DFT results

| compound | space group | system | method | remark | result | experiment |
|---|---|---|---|---|---|---|
| VMo7 | P4/mmm | iron-on-molybdenum substitution (site 2 of 4), 1 out of 28 | r²SCAN | - | density of states within about 0.4 eV of the Fermi energy 0.549 states/eV per atom; DOS spin polarization near EF 6.15 %; total spin moment per cell 2.911 Bohr magnetons; maximum local spin moment 2.825 Bohr magnetons | - |
| Sc4SiPS2 | I-4m2 | - | MACE-MPA-0 (machine-learned potential) | - | bulk modulus B0 88 GPa | - |
| Co2NiGa3 | P4/mmm | (110) surface, 7.9 Å film | r²SCAN | - | magnetic moment 0.28 μ_B/atom | - |
| Mn3WO6 | R-3 | - | AK13 | not the ground state | maximum local spin moment 4.597 Bohr magnetons; median energy of optical transitions 5.351 eV | Mn3WO6 (Ni3TeO6-type, R3): ordered moment = 4.4 μB (for Mn, 5 K, neutron powder diffraction) |
| YNi4Ge | Cmmm | - | SG4 | - | average volume per atom 13.6 Å³/atom | - |
| Ti5In | P-62m | neutral vacancy on the indium sublattice, supercell of 36 atoms | OFR2 | - | density of states within about 0.4 eV of the Fermi energy 1.203 states/eV per atom | - |
| SrNi2Si | Pmmn | (100) surface, 6.0 Å film | HSE12s | - | vacuum work function 3.20 eV | - |
| FeCu2Al4 | I4/mmm | (101) surface plane, slab thickness = 7.6 Å | r²SCAN | - | surface energy σ 1.67 J/m² | - |
| Sr2Pt3PdAl4 | P-4m2 | neutral vacancy on the strontium sublattice, 30-atom supercell, elemental reference states | MACE-MPA-0 (machine-learned potential) | - | formation energy E_f 2.92 eV | - |
| Mg3ZnO4 | Imm2 | - | GGA-PBEsol | - | average volume per atom 11.1 Å³/atom | - |
| Ca6TiO8 | Fm-3m | neutral oxygen interstitial, 30-atom supercell, elemental reference states | HSE | doubtful: it includes the strain energy of another functional's geometry | formation energy E_f 0.81 eV | - |
| TiS | P-6m2 | Al substituting for Ti, 1 in 18 | rev-vdW-DF2 | - | density of states within about 0.4 eV of the Fermi energy 0.400 states/eV per atom | - |
| Ta3TiVC5 | I4mm | - | HSE | - | calculated electronic band gap 0.00 eV | - |
| KEuPdO3 | C2/m | (100) surface plane, slab thickness = 18.9 Å | HISS | - | maximum local spin moment 5.971 Bohr magnetons | - |
| Ta3Cu2 | I4/mmm | neutral vacancy on the tantalum sublattice (9-fold site), supercell of 25 atoms | HSE | - | density of states within about 0.4 eV of the Fermi energy 0.496 states/eV per atom | - |
| Ta2Nb2Ru | I4/mmm | (101) surface plane, slab thickness = 9.4 Å | AM05 | - | vacuum work function 2.91 eV | - |
| post-perovskite calcium ruthenium trioxide | - | platinum-on-ruthenium substitution, 1 out of 6 | HSE | - | density of states within about 0.4 eV of the Fermi energy 0.199 states/eV per atom | - |
| SrRu2IrGa4 | R-3m | neutral ruthenium on the strontium site, 32-atom supercell, elemental reference states | r2SCAN+SOC | doubtful: it includes the strain energy of another functional's geometry | formation energy E_f 3.85 eV | - |
| AgCNS | C2/c | - | OFR2 | doubtful: it includes the strain energy of another functional's geometry | E_form 0.21 eV atom⁻¹ | formation enthalpy = 21 kcal/mol |
| M'-yttrium tantalate | P2/c | lead-on-tantalum substitution, 1 out of 4 | HSE | - | calculated max. energy gap near EF 3.553 eV; calculated occupied-unoccupied gap 0.340 eV; total spin moment per cell 1 Bohr magnetons; maximum local spin moment 0.344 Bohr magnetons | YTaO4 (P2/c): optical gap = 5.1 eV (at an unstated temperature, from absorption and luminescence, on a powder) |
| La2Cu2O5 | P4_2/m | zirconium-on-lanthanum substitution, 1 out of 8 | PET-OMat-S (machine-learned potential) | - | energy of substitution 0.09 eV | - |
| Sn2HgS3 | I4/mmm | (100) surface plane, slab thickness = 8.1 Å | HSE | - | calculated direct band gap 1.925 eV | - |
| Rh4ZnGe2 | P4/mmm | indium-on-zinc substitution, 1 out of 4 | WC | - | density of states within about 0.4 eV of the Fermi energy 0.342 states/eV per atom | - |
| Zr2CrIr2CuAl2 | P-4m2 | - | BEEF-vdW | - | density of states within about 0.4 eV of the Fermi energy 0.475 states/eV per atom; DOS spin polarization near EF 1.04 %; maximum local spin moment 2.688 Bohr magnetons | - |
| ordered In0.8Ga0.2As | I4/m | - | LDA | doubtful: it includes the strain energy of another functional's geometry | E_form -0.06 eV atom⁻¹ | - |
| Cs2PdH2 | Pnnm | (001) surface plane, slab thickness = 10.8 Å | LDA | - | VBM depth below vacuum 3.22 eV | - |
| Cd3Zn4S4Se3 | R3m | neutral zinc on the cadmium site (site 2 of 3), supercell of 42 atoms | revM11 | - | calculated max. energy gap near EF 6.764 eV; calculated occupied-unoccupied gap 6.764 eV | - |
| Y4SiSb2 | I-42d | Bi substituting for Sb, 1 in 8 | r2SCAN+rVV10 | - | energy of substitution 0.61 eV | - |
| ordered Sr0.5Ca0.5Cu2O3 | Pmm2 | - | GGA-PBEsol | doubtful: the cell and its end members may not have kept one structure | alloy formation enthalpy from the Pmmn parent compounds SrCu2O3 and CaCu2O3 -0.859 meV/atom | - |
| Ca2Cu3AlGe4 | P-4m2 | neutral copper on the germanium site (site 1 of 3), supercell of 30 atoms | r2SCAN+D3(BJ)+SOC | - | density of states within about 0.4 eV of the Fermi energy 0.263 states/eV per atom | - |
| Zn3Cd3S4Se2 | P1 | - | r²SCAN | - | average volume per atom 23.4 Å³/atom | - |
| ordered Zr0.8Ti0.2N | I4/m | - | HSE | - | calculated electronic band gap 0.00 eV | - |